With HSE06+D3, we obtain for monoclinic C6Br4O6Ru2 (C2/m) a calculated Eg of 3.6 eV.
Calculations on cubic Ru3Ti (Pm-3m) with HISS yield a density of states N(E) averaged over approximately EF ± 0.2 eV of 0.806 states/eV per atom, a mean Fermi velocity ⟨vF⟩ of 6.266 10⁵ m/s, a Hill-averaged Young's modulus of 332.2 GPa, a single-crystal elastic constant C11 of 408.4 GPa, a single-crystal elastic constant C12 of 242.7 GPa and a single-crystal elastic constant C44 of 167.8 GPa.
Calculations on monoclinic PdTaTe4 (Cm) (+1% biaxial strain in the (100) plane) with r2SCAN+rVV10 yield an a of 14.02 Å, a unit-cell parameter b of 3.856 Å, a c lattice constant of 6.552 Å, a crystallographic density Dx of 8.218 g/cm³, an average nearest-neighbor distance of 2.707 Å and a shortest center-to-vertex distance in the Pd coordination polyhedron of 2.710 Å.
Calculations on tetragonal RhCoZrMg (P-42m) with LDA (remark: doubtful: it includes the strain energy of another functional's geometry) yield an E_form of -0.5 eV/atom.
With vdW-DF-C09, we obtain for C6H14AuN4O12 (P-1) a density of states N(E) averaged over approximately EF ± 0.4 eV of 0.076 states/eV per atom.
With r²SCAN, we obtain for ScZr4TiGe4 (P4/m) (on the lattice of ScZr4TiSi4) an average nearest-neighbor distance of 2.665 Å and a ⟨dNN⟩ (Ge site, 9-fold coordination) of 2.755 Å.
With PBEsol, we obtain for hexagonal Zr6SiAs2 (P-62m) a density of states N(E) averaged over approximately EF ± 0.2 eV of 0.356 states/eV per atom, a G_VRH of 74.42 GPa, a Hill-averaged Young's modulus of 189.2 GPa, a single-crystal elastic constant C11 of 237.3 GPa, a single-crystal elastic constant C12 of 101.8 GPa and a single-crystal elastic constant C13 of 87.18 GPa.
With WC, we obtain for tetragonal Al12Pt3Co (P4/mmm) (-0.75% biaxial strain in the (001) plane) a density of states N(E) averaged over approximately EF ± 0.4 eV of 0.402 states/eV per atom.
With MACE-MPA-0 (machine-learned potential), we obtain for a two-dimensional crystal of As2Se3 (+1.2% biaxial strain in its plane) a lowest zone-centre optic mode frequency (negative when imaginary) of 33.66 cm⁻¹.
Calculations on BaYb2NiO5 (Immm) (+1.5% uniaxial strain along [001]) with PBEsol (remark: doubtful) yield a strain energy of 1.776 meV/atom and a longitudinal stress in uniaxial tension (+) or compression (−) of 2.953 GPa.
With PBEsol, we obtain for O'3-NaNiO2 (C2/m) (+0.75% biaxial strain in the (001) plane) an atomic volume of 10 Å³/atom. Experiment gives unstrained NaNiO2 (C2/m) a volume of 9.98 Å³/atom (diffraction).
Calculations on tetragonal PtSrGe3 (I4mm) (-3% biaxial strain in the (001) plane) with r²SCAN yield an out-of-plane strain normal to (001) of 3.021 %.
With r²SCAN, we obtain for tetragonal ordered SrZr0.75Ti0.25O3 (P4/mmm) (at 2 GPa) an a of 4.089 Å, a c lattice constant of 16.27 Å, a crystallographic density Dx of 5.274 g/cm³ and an average nearest-neighbor distance of 2.183 Å.
Calculations on zinc-blende CdS (F-43m) (+2.25% shear strain between [110] and [001]) with PBEsol yield a hole conductivity effective mass (directional harmonic mean) of 0.291 m0, a strain energy of 1.026 meV/atom and a shear stress of 0.592 GPa. In the lab, unstrained CdS (P63mc) shows a hole mass of 0.8 m_e (300 K).
With HSE06, we obtain for monoclinic Si2GeC3 (Cm) (-0.8% biaxial strain in the (100) plane) a calculated Eg of 2.5 eV.
Calculations on monoclinic Mo2TaHfZr4C8 (C2/m) (-1% biaxial strain in the (001) plane) with PBEsol yield a calculated Eg of 0.0 eV.
With HSE06, we obtain for Nb8Ni3Pt (C2/m) a calculated Eg of 0.0 eV.
Calculations on hexagonal WCoAs2 (P63/mmc) with PET-OMat-S (machine-learned potential) (remark: without LO-TO splitting) yield a highest phonon wavenumber at q = 0 (without LO–TO splitting) of 257 cm⁻¹.
With LDA, we obtain for rhombohedral Cu3Ag2Co2 (R3m) (at 9 GPa) a density of states N(E) averaged over approximately EF ± 0.2 eV of 0.803 states/eV per atom, an electron spin polarization in an energy window around EF of -59.63 % and a largest local magnetic moment (spin contribution) of 1.479 μ_B.
Calculations on MgIn2SnAs4 (P1) with HSE06 yield a crystallographic density Dx of 4.988 g/cm³, an average nearest-neighbor distance of 2.608 Å, an a of 7.422 Å, a unit-cell parameter b of 7.425 Å and a c lattice constant of 8.603 Å.
Calculations on monoclinic ordered GeSe0.25Te0.75 (Pm) with r2SCAN+rVV10 yield an a of 4.317 Å, a unit-cell parameter b of 4.108 Å, a c lattice constant of 11.93 Å, a crystallographic density Dx of 5.919 g/cm³, an average nearest-neighbor distance of 2.736 Å and a conventional-cell β of 93.89 °.
With r²SCAN, we obtain for hexagonal Cu6TiY2 (P6/mmm) a density of states N(E) averaged over approximately EF ± 0.2 eV of 0.756 states/eV per atom.
With r²SCAN, we obtain for tetragonal CuCs5O2Te (P4/mmm) (remark: doubtful) a hole conductivity effective mass (directional harmonic mean) of 2.405 m0.
Calculations on rhombohedral Pb2GeI6 (R-3m) with LDA yield an electron effective mass m* of 0.37 m0.
With WC, we obtain for orthorhombic ZrAu2K2Te4 (C222) a calculated Eg (direct) of 0.793 eV.
With rev-vdW-DF2, we obtain for Ti3PtS6Se2 (P3m1) an E_form of -1.1 eV/atom.
Calculations on trigonal ordered HfS1.2Te0.8 (P3m1) (+2.25% biaxial strain in the (0001) plane) with r2SCAN+D3(BJ) yield a strain energy of 9.439 meV/atom and an average in-plane normal stress (+ tensile, − compressive) of 2.784 GPa.
Calculations on tetragonal SnSrO3 (-3% biaxial strain in the (001) plane) with HSE06 yield an out-of-plane strain normal to (001) of 2.285 %.
Calculations on monoclinic Zr5HfC3N3 (Cm) (-2.4% biaxial strain in the (001) plane) with r²SCAN yield a density of states N(E) averaged over approximately EF ± 0.4 eV of 0.271 states/eV per atom, a strain energy of 23.26 meV/atom and an average in-plane normal stress (+ tensile, − compressive) of -12.91 GPa.
Calculations on Sn8S5SeTe2 (P2/m) with HSE06 yield a calculated Eg of 0.0 eV.
With PET-MAD-S 1.6+D3(BJ) (machine-learned potential), we obtain for monoclinic ZrW2S5Te (Cm) a G_VRH of 22.27 GPa, a Hill-averaged Young's modulus of 56.38 GPa and a VRH Poisson's ratio of 0.266.
Calculations on monoclinic Ba2GeS3 (C2/c) with SevenNet-l3i5 (machine-learned potential) (remark: without LO-TO splitting) yield a highest phonon wavenumber at q = 0 (without LO–TO splitting) of 266 cm⁻¹.